Experiment gives BaFBr (P4/nmm) a refractive index of 1.724 (powder, at 589 nm, along c, grain immersion in white light). PBEsol predicts that PbFCl-type BaFBr has a softest optical mode frequency at q = 0 (negative if unstable) of 73.53 1/cm, a mean electronic dielectric constant ε∞ of 3.377, an orientationally averaged refractive index in the long-wavelength limit of 1.837 and a birefringence Δn (ne − no) of -0.024.

PBEsol gives CoGaAl2 (space group Cmcm) a softest optical mode frequency at q = 0 (negative if unstable) of 94.61 1/cm.

WC predicts that Sb2GaP2As (space group Imm2, No. 44) has a softest optical mode frequency at q = 0 (negative if unstable) of -38.61 1/cm.

HSE06+D3 predicts that CO2-III (space group Cmce) (+2.25% biaxial strain in the (010) plane) has a softest optical mode frequency at q = 0 (negative if unstable) of 44.63 1/cm.

rVV10 gives C6H6GaIO2 (space group P-1) a softest optical mode frequency at q = 0 (negative if unstable) of 41.22 1/cm.

PET-OMat-S (machine-learned potential) predicts that CdTiCl6 (space group R-3, No. 148) has a softest optical mode frequency at q = 0 (negative if unstable) of 46.50 1/cm.

PBEsol gives PbGeSi4N8 (space group I-4, No. 82) a softest optical mode frequency at q = 0 (negative if unstable) of 111.2 1/cm.

BEEF-vdW predicts that ScZrRuIn (space group P4mm, No. 99) has a softest optical mode frequency at q = 0 (negative if unstable) of 101.0 1/cm.

SevenNet-0 (machine-learned potential) predicts that Co3Cu5 (space group Pmm2) has a softest optical mode frequency at q = 0 (negative if unstable) of 56.67 1/cm.

SevenNet-0+D3(BJ) (machine-learned potential) predicts that krypton (space group P63/mmc, No. 194) (uniaxial [1-100] strain of +2%) has a softest optical mode frequency at q = 0 (negative if unstable) of 28.42 1/cm.

rVV10 gives CH7F5N6O2S (space group P-1, No. 2) (under 1 GPa pressure) a softest optical mode frequency at q = 0 (negative if unstable) of 46.99 1/cm.

PBEsol predicts that BaSrHgSi (space group F-43m, No. 216) has a softest optical mode frequency at q = 0 (negative if unstable) of 62.87 1/cm.

optB88-vdW gives B2 WMo (space group Pm-3m) (+2% biaxial strain in the (001) plane, other dimensions held) a softest optical mode frequency at q = 0 (negative if unstable) of 152.5 1/cm.

PBEsol gives a free-standing 2D crystal of zirconium disulphide (cell parameters taken from SnS2) a softest optical mode frequency at q = 0 (negative if unstable) of 159.0 1/cm.

HSE06 gives BaHgZn2 (space group R3m, No. 160) a softest optical mode frequency at q = 0 (negative if unstable) of 53.15 1/cm.

EAM (force field) predicts that CoAu2Ni2 (space group I4mm, No. 107) has a softest optical mode frequency at q = 0 (negative if unstable) of 68.19 1/cm.

MACE-MPA-0 (machine-learned potential) predicts that NiCo2Ge2 (space group P4/mbm, No. 127) has a softest optical mode frequency at q = 0 (negative if unstable) of 46.90 1/cm.

MACE-MPA-0 (machine-learned potential) gives Ni2AgAl4 (space group R3m, No. 160) a softest optical mode frequency at q = 0 (negative if unstable) of 48.63 1/cm.

PET-MAD-S 1.6 (machine-learned potential) gives Cd2AuGaSe4 (space group I-42m, No. 121) a softest optical mode frequency at q = 0 (negative if unstable) of -34.54 1/cm.

r2SCAN predicts that Mn2Ir4InAl (space group P4/mmm, No. 123) has a softest optical mode frequency at q = 0 (negative if unstable) of 90.19 1/cm.

SevenNet-0 (machine-learned potential) gives K2CdGe (space group Cmcm) a softest optical mode frequency at q = 0 (negative if unstable) of 48.82 1/cm.

PET-MAD-S 1.6 (machine-learned potential) predicts that Mg3Y3CuSi2 (space group P-62m, No. 189) has a softest optical mode frequency at q = 0 (negative if unstable) of 124.7 1/cm.

BEEF-vdW predicts that TaRuNiPt (space group Pmmm, No. 47) has a softest optical mode frequency at q = 0 (negative if unstable) of 98.87 1/cm.

PET-OMAD-S (machine-learned potential) predicts that Y2Zn2In (space group P4/mbm, No. 127) has a softest optical mode frequency at q = 0 (negative if unstable) of 68.49 1/cm.

PBEsol predicts that NbIrGe (space group P-42m, No. 111) has a softest optical mode frequency at q = 0 (negative if unstable) of 92.10 1/cm.

MACE-MPA-0 (machine-learned potential) gives SnGeSi3 (space group C2/m, No. 12) a softest optical mode frequency at q = 0 (negative if unstable) of 70.11 1/cm.

r2SCAN predicts that Ru2Co2Ni (space group I4mm, No. 107) (remark: doubtful) has a softest optical mode frequency at q = 0 (negative if unstable) of 117.3 1/cm.

HSE06 gives Ta4Ti3 (space group P6/mmm, No. 191) a softest optical mode frequency at q = 0 (negative if unstable) of -76.40 1/cm.

rVV10 predicts that IrZrTe4 (space group P2/m) has a softest optical mode frequency at q = 0 (negative if unstable) of -93.71 1/cm.

MACE-MPA-0 (machine-learned potential) gives Mg2TaN3 (space group C2/c, No. 15) a softest optical mode frequency at q = 0 (negative if unstable) of 86.18 1/cm.

AM05 gives AISe (space group P42/m, No. 84) a softest optical mode frequency at q = 0 (negative if unstable) of 40.85 1/cm.

LDA predicts that LaMnTiGe2 (space group I-4m2, No. 119) has a softest optical mode frequency at q = 0 (negative if unstable) of 106.1 1/cm.